Calculated properties

C7H10N2O2 (space group P-1), at 6 GPa; r2SCAN+rVV10; V/N: 6.7 A^3/atom [lab value: C7H10N2O2 (P-1) at ambient pressure: volume = 9.08 Å³/atom (diffraction)]